{"formula": "Hf2MoAl3", "sg": "P63/mmc", "xc": "DFT (r2SCAN)", "volume [Å³ per atom]": 17.5}
{"formula": "CaLaBiHfO6", "sg": "R3", "xc": "DFT (r2SCAN)", "volume [Å³ per atom]": 14.9}
{"formula": "NaCoTiO4", "sg": "P-1", "xc": "DFT (r2SCAN)", "volume [Å³ per atom]": 11.4}
{"formula": "CeNbO4 (cerium niobate)", "sg": "I41/amd", "xc": "DFT (r2SCAN)", "volume [Å³ per atom]": 16.1, "measured": "CeNbO4 (C2/c): volume 13.52 Å³/atom (diffraction)"}
{"formula": "BiAl40N39", "sg": "Cm", "xc": "DFT (r2SCAN)", "volume [Å³ per atom]": 10.7}
{"formula": "Al3VO6", "sg": "R3", "xc": "DFT (r2SCAN)", "volume [Å³ per atom]": 8.9}
{"formula": "CaYAlO4", "sg": "Pnma", "xc": "DFT (r2SCAN)", "volume [Å³ per atom]": 13.7}
{"formula": "AgAl2AsS2", "sg": "Cmc21", "xc": "DFT (r2SCAN)", "volume [Å³ per atom]": 21.9}
{"formula": "BaSn3O4", "sg": "P-62c", "xc": "DFT (r2SCAN)", "volume [Å³ per atom]": 19.5}
{"formula": "Fr3K2CuSb2", "sg": "R-3m", "xc": "r²SCAN+rVV10", "volume [Å³ per atom]": 40.5}
{"formula": "AgMg8Ni15O24", "sg": "Cm", "xc": "r²SCAN+U", "volume [Å³ per atom]": 9.3}
{"formula": "MgGaAsS", "sg": "R3m", "xc": "r²SCAN+rVV10", "volume [Å³ per atom]": 22.7}
{"formula": "HgZn6O7", "sg": "P63", "xc": "hybrid DFT (HSE06)", "volume [Å³ per atom]": 12.6}
{"formula": "RbHfAsS", "sg": "P21/m", "xc": "DFT (r2SCAN)", "volume [Å³ per atom]": 25.7}
{"formula": "corundum-type Mg4Ta2O9", "xc": "DFT (r2SCAN)", "volume [Å³ per atom]": 10.7, "measured": "volume 10.82 Å³/atom (diffraction)"}
{"formula": "Sb2Te3 (antimony telluride)", "sg": "C2/m", "xc": "r²SCAN+D4", "volume [Å³ per atom]": 34.3, "measured": "Sb2Te3 (R-3m): volume 31.97 Å³/atom (302 K, diffraction)"}
{"formula": "Hg2In8SnSe3S13", "sg": "R3m", "xc": "DFT (r2SCAN)", "volume [Å³ per atom]": 24.1}
{"formula": "UPt6Pb", "sg": "P4/mmm", "xc": "DFT (r2SCAN)", "volume [Å³ per atom]": 17.6}
{"formula": "SrThPd6", "sg": "P4/mmm", "xc": "DFT (r2SCAN)", "volume [Å³ per atom]": 18.5}
{"formula": "Sc3Ni5B2", "sg": "P4/mbm", "xc": "DFT (r2SCAN)", "volume [Å³ per atom]": 12.3}
{"formula": "Ti2WRu5B2", "sg": "P4/mbm", "xc": "DFT (r2SCAN)", "volume [Å³ per atom]": 12.8}
{"formula": "Hf6Pd16Al7", "sg": "Fm-3m", "xc": "DFT (LDA)", "volume [Å³ per atom]": 15.2}
{"formula": "MnAuAlO4", "sg": "P2/c", "xc": "r²SCAN+U", "volume [Å³ per atom]": 12.3}
{"formula": "NaBeP", "sg": "P63/mmc", "xc": "r²SCAN+rVV10", "volume [Å³ per atom]": 16.9}
{"formula": "CsAgSiTe3", "sg": "C2/m", "xc": "r²SCAN+rVV10", "volume [Å³ per atom]": 37.7}
{"formula": "Lu4Hf3O12", "sg": "P-1", "xc": "DFT (r2SCAN)", "volume [Å³ per atom]": 12.6}
{"formula": "Lu2Zn6Th2O6S7", "sg": "P3m1", "xc": "DFT (r2SCAN)", "volume [Å³ per atom]": 17.8}
{"formula": "RbIn4", "sg": "I4/mmm", "xc": "DFT (r2SCAN)", "volume [Å³ per atom]": 31.1}
{"formula": "Ac2GaN2", "sg": "Cmcm", "xc": "DFT (r2SCAN)", "volume [Å³ per atom]": 20.5}
{"formula": "Y3NiSb3", "sg": "P-3m1", "xc": "DFT (r2SCAN)", "volume [Å³ per atom]": 26.1}
{"formula": "Li7SrCo10Al12", "sg": "Amm2", "xc": "DFT (r2SCAN)", "volume [Å³ per atom]": 15.0}
{"formula": "Ti3H", "sg": "P-3m1", "xc": "DFT (r2SCAN)", "volume [Å³ per atom]": 13.6}